Simulation summary

rock salt strontium selenide [Fm3̄m, #225] | DFT (r2SCAN) | V/N: 30.9 Å3/atom [expt.: volume 30.23 Å³/atom (diffraction)]